DFT results

cubic BaFeO3 (space group Pm-3m) | r2SCAN (remark: without LO-TO splitting) | maximum zone-center phonon frequency (no LO-TO splitting) 449 cm⁻¹
ordered Mg0.75Zn0.25Te (space group P-43m, cubic), +4.5% biaxial strain parallel to (111), zero out-of-plane strain | PBEsol (remark: without LO-TO splitting) | maximum zone-center phonon frequency (no LO-TO splitting) 246 cm⁻¹
tin monoxide (SnO) (space group Pmn21, orthorhombic), under biaxial strain of -2% in the (001) plane | rVV10 (remark: without LO-TO splitting) | maximum zone-center phonon frequency (no LO-TO splitting) 472 cm⁻¹
WP2 (space group Cmc21), +2% biaxial strain in the (001) plane | PET-OMAD-S (machine-learned potential) (remark: without LO-TO splitting) | maximum zone-center phonon frequency (no LO-TO splitting) 507 cm⁻¹ [experimental value: unstrained WP2 (Cmc21): highest zone-centre phonon = 550 cm⁻¹ (single crystal, Raman scattering)]
MgBeZn2Te4 (space group R3m, rhombohedral) | HSE06 (remark: without LO-TO splitting) | maximum zone-center phonon frequency (no LO-TO splitting) 475 cm⁻¹
ordered InAs0.75Sb0.25 (space group R3m, rhombohedral) | GFN1-xTB (tight binding) (remark: without LO-TO splitting) | maximum zone-center phonon frequency (no LO-TO splitting) 228 cm⁻¹
AuRhS2 (space group R-3m, rhombohedral) | optB88-vdW (remark: without LO-TO splitting) | maximum zone-center phonon frequency (no LO-TO splitting) 424 cm⁻¹
Ti6Al3C2N (space group Cm), -1.2% biaxial strain in the (010) plane | PBEsol (remark: without LO-TO splitting) | maximum zone-center phonon frequency (no LO-TO splitting) 714 cm⁻¹